Computed values

r²SCAN run on spinel ZnGa2O4 (Fd-3m), -1.5% uniaxial strain along [111], other dimensions held (remark: without LO-TO splitting) finished: top zone-centre optical mode = 724 1/cm [expt.: unstrained ZnGa2O4 (Fd-3m): highest zone-centre phonon 706 cm⁻¹ (powder, Raman)]
HSE06 run on orthorhombic Al₅PtMoNb (Pmm2, No. 25) finished: density of states within about 0.2 eV of the Fermi energy = 0.313 states/eV per atom
GGA-PBEsol run on rhombohedral Ba₃SeO₆ (R3̄, No. 148) finished: incompressibility = 106 GPa
HSE06 run on tetragonal gadolinium vanadate (P4/nbm, No. 125), uniaxial ε_[110] = -3%, ε_⊥ = 0 finished: maximum local spin moment = 6.949 Bohr magnetons, E_strain = 7.433 meV/atom, σ (uniaxial, tension positive) = -6.758 GPa